Simulation summary

tetragonal RbCa$_4$P$_2$As (space group P4/mmm, #123) by LDA -> hole effective mass m$_h$* harmonically averaged over directions 0.399 mₑ
2H-tungsten ditelluride (space group P6$_3$/mmc, #194) by HSE06 -> theoretical band gap 1.24 eV; vs experiment: WTe2 (6-layer polytype, Pmn21): band gap = 0.03 eV (film, doped, 2 layers, 10 K, ARPES)